Calculated properties

Formula; Symmetry; System; Functional; Volume [Å^3/atom]; lab value
hexagonal TiMoN₂; No. 194; -; AM05; 9.6; -
monoclinic In₆P₅As; No. 8; -; MACE-MPA-0 (machine-learned potential); 27.0; -
tetragonal NaCuCl₂; No. 123; -; DFT-PBE; 19.5; -
3R-WS₂; -; at a pressure of 1 GPa; PBE+D3(BJ); 17.0; WS2 (R3m) at ambient pressure: volume = 17.74 Å³/atom (diffraction)
orthorhombic ordered Si₀.₅Ge₀.₅; No. 51; -; Tersoff (force field); 21.3; -
monoclinic TiV₂NbO₈; No. 12; -; DFT-PBE; 10.8; -
cubic Ru₂FeTa; No. 225; -; DFT-PBEsol; 14.2; -
cubic RuSi₂; No. 225; -; DFT (LDA); 14.7; -
tetragonal SrCo₂Ge₂; No. 139; -; optB88-vdW; 17.7; -
InGa5S6; Cm; -; PBE+D3(BJ); 22.2; -
1T-PtSe₂; -; -; PBE+D3(BJ); 19.8; volume = 20.18 Å³/atom (diffraction)
In; Fm-3m; -; CHGNet 0.3.0 (machine-learned potential); 27.7; In (I4/mmm): volume = 26.14 Å³/atom (diffraction)
HfO2; C2/m; -; DFT-PBEsol; 14.3; HfO2 (P21/c): volume = 11.53 Å³/atom (diffraction)
hexagonal InPbAsI₂; No. 187; -; optB88-vdW; 43.3; -
tetragonal WSi₂; -; uniaxial strain ∥ [110]: +1.2%; DFT-PBEsol; 13.5; unstrained WSi2 (I4/mmm): volume = 13.48 Å³/atom (diffraction)
cubic Sn₃P₂; No. 224; -; MACE-MPA-0 (machine-learned potential); 28.3; -
HfCoNiSi2; F222; I-4m2 order; SevenNet-0 (machine-learned potential); 13.5; -
beta-Sn; I41/amd; -0.5% biaxial strain in the (110) plane; DFT-PBEsol; 26.7; unstrained Sn (I41/amd): volume = 27.06 Å³/atom (298 K, diffraction)
monoclinic ordered AlP₀.₈₇₅As₀.₁₂₅; No. 8; (010) biaxial strain, ε = -1%; DFT-PBEsol; 21.1; -
monoclinic ordered Ga₀.₅Al₀.₅P; No. 8; (001) biaxial strain, ε = -0.8%; DFT-PBEsol; 20.1; -
Heusler LiPd₂Ga; -; -; PET-MAD-S 1.6 (machine-learned potential); 13.6; -
PbHf2SiO8; P2; -; CHGNet 0.3.0 (machine-learned potential); 11.6; -
monoclinic ordered Si₀.₅Ge₀.₃₇₅Sn₀.₁₂₅; No. 6; (100) biaxial strain, ε = -1.5%; PET-MAD-S 1.6 (machine-learned potential); 22.2; -
orthorhombic MgHg₂ZnSe₄; No. 25; -; MACE-MPA-0 (machine-learned potential); 28.1; -